Simulation summary

Within PBEsol, the Mo-Co compound MoCo2 (Fd-3m) ((001) biaxial strain, ε = +2.4%) is found to have a net magnetization of 0.5 μ_B/atom. Cu3HgC (Pm-3m) (+2.4% biaxial strain in the (001) plane) was studied in MACE-MPA-0 (machine-learned potential) (remark: without LO-TO splitting), where its highest-frequency Γ mode without LO–TO splitting equals 487 cm-1. Within r2SCAN, ZrC (zirconium(IV) carbide) (P63/mmc) (at a pressure of 5 GPa) is found to have a lowest optical-branch frequency at the BZ center (negative for an imaginary mode) of 214.9 cm-1. the Ru-Co compound RuCo5 (C2/m) ((100) biaxial strain, ε = -2%) was studied in PBEsol, where its calculated bandgap energy equals 0.0 eV. Pb4S2SeTe (P2/m) was studied in PBE (remark: without LO-TO splitting), where its highest-frequency Γ mode without LO–TO splitting equals 170 cm-1. Within PBE, the indium gallium aluminum nitride In5GaAlN7 (R3m) is found to have a unit-cell edge length a of 3.452 Å, a c-axis length of 59.63 Å, a mass density of 6.224 g/cm3, a nearest-neighbor distance averaged over all atoms of 2.070 Å, a smallest first-neighbour distance of aluminum of 1.876 Å and a longest Al bond length in the first coordination shell of 2.062 Å. Within EAM (force field), Ag (metallic silver) (Im-3m) is found to have a ΔE vs. HCP of 31.96 meV atom⁻¹. Within PBE, NbP (niobium monophosphide) (I41md) (-3% (001) biaxial strain, out-of-plane dimension fixed) is found to have a lowest optical-branch frequency at the BZ center (negative for an imaginary mode) of 189.4 cm-1. Within PBEsol, CrNbCSi (R3m) ((0001) biaxial strain, ε = +2%) is found to have a mean atomic volume of 12 Å³/atom. Within PET-OMat-S (machine-learned potential), GeSi3 (P3m1) ((0001) biaxial strain, ε = +2.4%) is found to have a strain-induced change in total energy of 13.96 meV atom⁻¹ and a mean in-plane stress (negative in compression) of 4.293 GPa. Within PBE, PtSi (platinum monosilicide) (P63/mmc) is found to have a density of states within about 0.2 eV of the Fermi energy of 0.372 states/eV per atom, a mean Fermi velocity ⟨vF⟩ of 8.535 10⁵ m/s, a modulus of rigidity (Hill average) of 54.11 GPa, an isotropic Young's modulus in the Voigt–Reuss–Hill (VRH) scheme of 147.6 GPa, a structural energy difference relative to the Pnma form of 93.44 meV atom⁻¹ and an isotropic Poisson ratio (VRH) of 0.364. the tantalum vanadium oxide TaVO5 (Pmn21) was studied in PBEsol, where its formation energy per atom equals -2.6 eV/atom. Within MACE-MPA-0 (machine-learned potential), MgSnN2 (magnesium tin nitride) (P3m1) is found to have a lowest optical-branch frequency at the BZ center (negative for an imaginary mode) of 115.3 cm-1. Within PBEsol, CuSbTe2 (copper antimony ditelluride) (P3m1) is found to have a unit-cell edge length a of 4.253 Å, a c-axis length of 7.768 Å, a mass density of 6.012 g/cm3 and a nearest-neighbor distance averaged over all atoms of 2.640 Å. the Sr-Ca compound SrCa (P4/mmm) was studied in PBE, where its mean atomic volume equals 48 Å³/atom. Within LDA, L21 MnNi2Sb is found to have a mean atomic volume of 13 Å³/atom. When it is measured, the volume is 13.50 Å³/atom (diffraction). Within PBEsol, the iron indium oxide Fe2InO4 (R-3m) (non-spin-polarized) (remark: doubtful) is found to have a total energy with respect to the ferromagnetically initialised solution of 502.5 meV per Fe atom. CrSi2-type tantalum digermanide was studied in RPBE, where its mean atomic volume equals 17 Å³/atom. Experiment gives it a volume of 15.79 Å³/atom (diffraction). the rubidium calcium hafnium selenide Rb2CaHfSe4 (C2/m) was studied in HSE06@PBE, where its calculated bandgap energy equals 1.9 eV. HfSi5C6 (P3m1) was studied in r²SCAN+rVV10, where its formation energy per atom equals -0.3 eV/atom. the La-Au-Ag-Al compound La2AuAgAl6 (P4mm) (under uniaxial strain of -2% in the [010] direction) was studied in PBEsol, where its mean transverse normal strain equals 0.528 %. the platinum antimonide Pt2Sb3 (P63/mmc) was studied in PET-OMAD-S (machine-learned potential), where its compression modulus equals 115 GPa. trigonal Se (P3221) was studied in r²SCAN+D3(BJ), where its calculated bandgap energy equals 1.1 eV. Experiment gives it a band gap of 1.74 eV (hexagonal, 300 K, direct). Within MS2, zinc-blende AlAs (F-43m) (at 3 GPa) is found to have a mean atomic volume of 22 Å³/atom. Experiment gives AlAs (F-43m) at ambient pressure a volume of 22.67 Å³/atom (diffraction).